{"formula": "Fe6 Mn1 N2 Pt1", "sg": "No. 123", "xc": "DFT-r2SCAN", "volume [Å³ per atom]": 11.3}
{"formula": "Fe3AlO6", "sg": "R32", "xc": "PBE+U", "volume [Å³ per atom]": 10.0}
{"formula": "Ca4 Li1 O1 Sb3", "sg": "No. 140", "xc": "r2SCAN+rVV10", "volume [Å³ per atom]": 25.2}
{"formula": "Hf1 Ir1 Si1", "sg": "No. 189", "xc": "DFT-r2SCAN", "volume [Å³ per atom]": 15.6}
{"formula": "Mn6NiZnSn", "sg": "Imm2", "xc": "DFT-r2SCAN", "volume [Å³ per atom]": 14.6}
{"formula": "B2 LuIr", "sg": "No. 221", "xc": "DFT-r2SCAN", "volume [Å³ per atom]": 18.6, "experiment": "volume 18.46 Å³/atom (diffraction)"}
{"formula": "Ba1 Mn2 O3", "sg": "No. 71", "xc": "DFT-r2SCAN", "volume [Å³ per atom]": 14.0, "experiment": "volume 14.23 Å³/atom (diffraction)"}
{"formula": "Cr3 Mo1 O6", "sg": "No. 148", "xc": "r2SCAN+U", "volume [Å³ per atom]": 10.2}
{"formula": "As1 Cs1 Sr1", "sg": "No. 129", "xc": "DFT-r2SCAN", "volume [Å³ per atom]": 41.5}
{"formula": "Cl5 Cs2 Mn1", "sg": "No. 123", "xc": "r2SCAN+U+rVV10", "volume [Å³ per atom]": 32.3}
{"formula": "T′-La₂CuO₄", "xc": "DFT-r2SCAN", "volume [Å³ per atom]": 14.4, "experiment": "La2CuO4 (Cmce): volume 13.58 Å³/atom (diffraction)"}
{"formula": "B2 O6 Th1 Zn1", "sg": "No. 118", "xc": "DFT-r2SCAN", "volume [Å³ per atom]": 12.5}
{"formula": "RbFe2F7", "sg": "I4/mmm", "xc": "r2SCAN+U", "volume [Å³ per atom]": 12.6}
{"formula": "Cu1 Ni3 O4", "sg": "No. 123", "xc": "DFT-r2SCAN", "volume [Å³ per atom]": 9.1}
{"formula": "Li3 Sb1", "sg": "No. 225", "xc": "DFT-r2SCAN", "volume [Å³ per atom]": 17.5, "experiment": "volume 17.75 Å³/atom (diffraction)"}
{"formula": "BaCrS2", "sg": "P4/nmm", "xc": "r2SCANh", "volume [Å³ per atom]": 24.6}
{"formula": "Co2TaAl", "sg": "Fm-3m", "xc": "DFT-r2SCAN", "volume [Å³ per atom]": 13.0}
{"formula": "LaMnSiF", "sg": "P4/nbm", "xc": "DFT-r2SCAN", "volume [Å³ per atom]": 18.2}
{"formula": "C1b MnNiSb", "xc": "DFT-r2SCAN", "volume [Å³ per atom]": 17.0, "experiment": "volume 17.35 Å³/atom (diffraction)"}
{"formula": "B6 Ce4 Fe3", "sg": "No. 166", "xc": "DFT-r2SCAN", "volume [Å³ per atom]": 13.8}
{"formula": "Al1 Co2 Mn1", "sg": "No. 225", "xc": "DFT-r2SCAN", "volume [Å³ per atom]": 11.3}
{"formula": "Mn1 Ni1 Zn1", "sg": "No. 123", "xc": "DFT-r2SCAN", "volume [Å³ per atom]": 12.8}
{"formula": "Al1 F1 O4 Sr3", "sg": "No. 140", "xc": "DFT-r2SCAN", "volume [Å³ per atom]": 14.1}
{"formula": "K2 Mn1 Te2", "sg": "No. 72", "xc": "DFT-r2SCAN", "volume [Å³ per atom]": 36.4, "experiment": "volume 36.25 Å³/atom (diffraction)"}